Computed values

Calculations on CaCrF7 (No. 74) with r²SCAN+U yield a volume of 16.5 Å3/atom.
Calculations on Lu2CTe (No. 194) with r2SCAN yield a ΔEf of -1.06 eV per atom.
Calculations on NiMnTeO6 (No. 102) with r²SCAN+U yield a maximum spin polarization of the current over all directions of 0.0 %, a maximum altermagnetic spin splitting of 0.00 eV, an average altermagnetic (AM) splitting of opposite-spin bands of 0.000 eV and an energy of the lowest non-altermagnetic order relative to the lowest altermagnetic order of -11.5 meV per magnetic atom.
Calculations on MnFeSe2 (No. 164) with r2SCAN yield a volume of 18.6 Å3/atom.
With HSE06, we obtain for BaSiN2 (No. 64) a calculated smallest direct gap of 4.30 eV. When it is measured, the optical gap is 4.1 eV (roughly, at an unstated temperature).
Calculations on LiLa2RuO6 (No. 148) with r²SCAN+rVV10 yield a largest local moment of 1.54 μB, a μ_0M_s of 0.00 T and a ferromagnetic stabilization energy relative to the lowest competing magnetic order of -29.5 meV per magnetic atom. As measured, LiLa2RuO6 (P21/c) has an ordered moment of 2.2 μB (for Ru, give or take 0.2, by neutron diffraction).
With r²SCAN+rVV10, we obtain for cesium tribromocuprate(II) (No. 140) a bulk modulus B0 of 21 GPa.
With r2SCAN, we obtain for SrRh6As4 (No. 187) a volume of 15.8 Å3/atom. Experiment gives it a volume of 15.66 Å³/atom (diffraction).
Calculations on VBrCl2 (C2/m) with r²SCAN+U yield a ΔEf of -1.34 eV per atom.
With r2SCAN, we obtain for indium thiobromide (No. 14) a calculated energy gap of 2.78 eV.
With r2SCAN, we obtain for ThMnRhP2 (No. 131) a volume of 17.1 Å3/atom.
Calculations on RuTcI6 (No. 162) with r²SCAN+rVV10 yield a net magnetic moment μ of 0.00 μ_B/atom.